Computed values

r2SCAN meta-GGA gives cubic O3RuSr (Pm-3m) (remark: not the ground state; doubtful) a density of states within about 0.2 eV of the Fermi energy of 0.236 states/eV per atom, a degree of spin polarisation around EF of -57.99 % and a largest local spin magnetic moment μ_spin of 1.662 Bohr magnetons. Experimentally, O3RuSr (Pnma) has an ordered moment of 1.4 μB (for Ru, neutron powder diffraction).
DFT (PBEsol) gives nickeline (AsNi) (P63/mmc) a density of states within about 0.2 eV of the Fermi energy of 0.549 states/eV per atom, a mean magnitude of the group velocity on the Fermi surface of 5.812 10⁵ m/s and a melting temperature Tm of 1182 K. In experiments on it, the melting point is 968 °C.
DFT-LDA gives CdHgTe2 (P4/mmm) (+1.5% uniaxial strain along [001], other dimensions held) a density of states within about 0.2 eV of the Fermi energy of 0.484 states/eV per atom, a strain energy of 2.085 meV/atom and an applied uniaxial stress (σ > 0 for tension) of 1.636 GPa.
r2SCAN meta-GGA predicts that Co6TaTi (P4/mmm) has a density of states within about 0.2 eV of the Fermi energy of 0.759 states/eV per atom.
DFT-LDA predicts that ZrNbB4 (P6/mmm) (on the lattice of TiNbB4) has a density of states within about 0.2 eV of the Fermi energy of 0.194 states/eV per atom.
AM05 gives Au2I3 (R-3c) (at 8 GPa) a density of states within about 0.2 eV of the Fermi energy of 0.674 states/eV per atom.
DFT (PBE) gives rock-salt SbSc (-1% uniaxial strain along [001]) a density of states within about 0.2 eV of the Fermi energy of 0.181 states/eV per atom and a mean magnitude of the group velocity on the Fermi surface of 7.065 10⁵ m/s.
r2SCAN meta-GGA predicts that Mn3AlB (Pm-3m) (at 10 GPa) has a density of states within about 0.2 eV of the Fermi energy of 0.542 states/eV per atom, a degree of spin polarisation around EF of -0.72 % and a largest local spin magnetic moment μ_spin of 3.015 Bohr magnetons.
r2SCAN meta-GGA predicts that CrN3Ti2 (P-3m1) (+6.75% shear strain between [1-100] and [0001]) has a density of states within about 0.2 eV of the Fermi energy of 0.369 states/eV per atom, a degree of spin polarisation around EF of 3.18 %, a largest local spin magnetic moment μ_spin of 2.672 Bohr magnetons, a strain energy of 25.52 meV/atom and a τ_shear of 12.83 GPa.
r2SCAN meta-GGA gives Ag3Co3Sn2 (Pmm2) a density of states within about 0.2 eV of the Fermi energy of 0.501 states/eV per atom, a degree of spin polarisation around EF of -44.21 % and a largest local spin magnetic moment μ_spin of 1.809 Bohr magnetons.
r2SCAN+rVV10 predicts that α-AuTi has a density of states within about 0.2 eV of the Fermi energy of 0.491 states/eV per atom and a mean magnitude of the group velocity on the Fermi surface of 4.506 10⁵ m/s.
DFT (PBE) gives GePd6Si2 (P-6) (-1% uniaxial strain along [0001]) (remark: doubtful: the k-mesh, or the interpolation on it, may be too coarse) a density of states within about 0.2 eV of the Fermi energy of 0.220 states/eV per atom.
SCAN gives TiNb (Cmmm) a density of states within about 0.2 eV of the Fermi energy of 1.625 states/eV per atom and a mean magnitude of the group velocity on the Fermi surface of 3.741 10⁵ m/s.
DFT (PBE) predicts that AlNW (P4/nmm) (on the lattice of TaAlN) has a density of states within about 0.2 eV of the Fermi energy of 0.367 states/eV per atom.
r2SCAN meta-GGA gives Cu6PbSn (Pmm2) a density of states within about 0.2 eV of the Fermi energy of 0.259 states/eV per atom.
DFT (PBEsol) predicts that ZrWS4 (P-6m2) (+2% biaxial strain in the (0001) plane) (remark: doubtful: the average over energy may be far from the value at the Fermi level itself, and can even change the other way) has a density of states within about 0.2 eV of the Fermi energy of 0.201 states/eV per atom.
RPBE predicts that MoTl6 (Fm-3m) has a density of states within about 0.2 eV of the Fermi energy of 1.121 states/eV per atom.
DFT (PBEsol) predicts that LaTi2SbO6 (Cm) (at 8 GPa) has a density of states within about 0.2 eV of the Fermi energy of 0.139 states/eV per atom.
DFT (PBE) gives SiSn (I-4m2) a density of states within about 0.2 eV of the Fermi energy of 0.415 states/eV per atom and a mean magnitude of the group velocity on the Fermi surface of 12.19 10⁵ m/s.
DFT-LDA predicts that SnZnTe2 (R-3m) has a density of states within about 0.2 eV of the Fermi energy of 0.322 states/eV per atom and a mean magnitude of the group velocity on the Fermi surface of 8.265 10⁵ m/s.
r2SCAN meta-GGA predicts that IrRh2Sn (I4/mmm) has a density of states within about 0.2 eV of the Fermi energy of 1.134 states/eV per atom and a mean magnitude of the group velocity on the Fermi surface of 2.282 10⁵ m/s.
r2SCAN meta-GGA predicts that GeNi3PtSi3 (Pm) (+1.5% biaxial strain in the (001) plane) has a density of states within about 0.2 eV of the Fermi energy of 0.251 states/eV per atom.
DFT (PBE) gives MoNTi (Pmn21) a density of states within about 0.2 eV of the Fermi energy of 0.551 states/eV per atom.
optB88-vdW predicts that C4Nb3Zr (R-3m) (+2% biaxial strain in the (0001) plane, other dimensions held) has a density of states within about 0.2 eV of the Fermi energy of 0.345 states/eV per atom.
SCAN gives PbSi3 (C2/m) (on the lattice of SnSi3) (remark: doubtful) a density of states within about 0.2 eV of the Fermi energy of 0.029 states/eV per atom.
r2SCAN+rVV10 gives InS2Ta (P-6m2) a density of states within about 0.2 eV of the Fermi energy of 0.313 states/eV per atom and a mean magnitude of the group velocity on the Fermi surface of 5.349 10⁵ m/s.
DFT (PBE) gives BiSn (Fm-3m) (remark: doubtful) a density of states within about 0.2 eV of the Fermi energy of 0.615 states/eV per atom and a mean magnitude of the group velocity on the Fermi surface of 12.62 10⁵ m/s.
DFT-LDA gives Cr3NiPb4 (P-3m1) (remark: doubtful) a density of states within about 0.2 eV of the Fermi energy of 0.676 states/eV per atom, a degree of spin polarisation around EF of -10.19 % and a largest local spin magnetic moment μ_spin of 3.896 Bohr magnetons.
revPBE predicts that GeNbSi3Ti (C2) has a density of states within about 0.2 eV of the Fermi energy of 0.273 states/eV per atom.
DFT (PBEsol) predicts that dhcp Al (P63/mmc) has a density of states within about 0.2 eV of the Fermi energy of 0.404 states/eV per atom and a mean magnitude of the group velocity on the Fermi surface of 13.04 10⁵ m/s.
GFN1-xTB (tight binding) gives a sheet of NbWS4 (-2% uniaxial strain in its plane, at right angles to a shortest lattice vector) a density of states within about 0.2 eV of the Fermi energy of 0.746 states/eV per atom, a strain energy of 2.454 meV/atom and a 2D uniaxial stress σ (positive in tension) of -1.502 N/m.
DFT (PBE) predicts that Ba2O6RuTa (P4/mmm) (+3% biaxial strain in the (001) plane, other dimensions held) has a density of states within about 0.2 eV of the Fermi energy of 0.293 states/eV per atom, a degree of spin polarisation around EF of -45.61 %, a largest local spin magnetic moment μ_spin of 0.978 Bohr magnetons, a strain energy of 27.02 meV/atom and a mean in-plane stress σ∥ (positive = tensile) of 10.17 GPa.